Calculated properties

NbSiC in P4/nmm / WC / mean density of states in a window of roughly ±0.2 eV centred on E_F: 0.464 states/eV per atom
magnesium oxide in P4₂/mnm, uniaxially strained by -1.5% along [110] / r2SCAN / calculated band-gap energy: 4.17 eV [experimental value: unstrained MgO (Fm-3m): band gap = 7.7 eV (direct, optical)]
alpha-Si3N4 in P31c / HSE06 / calculated E_g (direct): 6.204 eV [experimental value: optical gap = 5.6 eV (powder, diffuse reflectance edge)]
SnTiO₃ in P2₁/m / mBJ / m_h* (harmonic average over directions): 1.170 m_e
magnesium aluminate spinel in Fd-3m, uniaxially strained by -4.5% along [111] / r2SCAN / cell volume per atom: 9.2 Å³ per atom [experimental value: unstrained MgAl2O4 (Fd-3m): volume = 9.45 Å³/atom (diffraction)]
KN3 in R-3m, +2.25% shear strain between [1-100] and [11-20] / r2SCAN / average distance from each atom to its closest neighbor: 1.594 Å / shortest K nearest-neighbour distance: 2.850 Å / distance from potassium to the furthest atom in its first coordination sphere: 2.857 Å
TiCrNiAl in F-43m, uniaxially strained by +2.4% along [001] / MACE-MPA-0 (machine-learned potential) / min. optical phonon freq. at Γ (imag. as negative): 178.8 cm⁻¹
Zn₄LaCd in P4/mmm / PBEsol (remark: without LO-TO splitting) / highest-frequency Γ mode without LO–TO splitting: 153 cm⁻¹
zirconium triselenide in P2₁/m, uniaxially strained by -1% along [010] / GFN1-xTB (tight binding) / cell volume per atom: 21.9 Å³ per atom [experimental value: unstrained ZrSe3 (P21/m): volume = 23.89 Å³/atom (diffraction)]
K₃SH in Pm-3m / LDA / cell volume per atom: 23.2 Å³ per atom
Sn₂Si₂Ge in R3m, uniaxially strained by -0.8% along [0001] / PBEsol / mean density of states in a window of roughly ±0.2 eV centred on E_F: 0.054 states/eV per atom / strain-induced change in total energy: 0.615 meV/atom / uniaxial tensile stress (negative in compression): -0.956 GPa
Ba₂Lu₂O₅ in P4/mmm, +1.5% (001) biaxial strain / r2SCAN / strain-induced change in total energy: 5.817 meV/atom / mean in-plane stress (negative in compression): 3.576 GPa
TaVSn2 in I4mm, at 1 GPa / PBEsol / calculated band-gap energy: 0.00 eV
HfZr₃CN₃ in Pm-3m / HSE06 / mean density of states in a window of roughly ±0.2 eV centred on E_F: 0.233 states/eV per atom / shear modulus (VRH average): 188.8 GPa / polycrystalline Young's modulus (Hill): 459.2 GPa / elastic stiffness coefficient c11: 564.1 GPa / elastic stiffness coefficient c12: 122.3 GPa / elastic stiffness coefficient c44: 170.0 GPa
RbLi₂BiBrCl₅ in P1 / r2SCAN (remark: doubtful) / m_h* (harmonic average over directions): 2.615 m_e
dizirconium silicide in I4/mcm, +0.8% (001) biaxial strain / PET-OMat-S (machine-learned potential) (remark: without LO-TO splitting) / highest-frequency Γ mode without LO–TO splitting: 324 cm⁻¹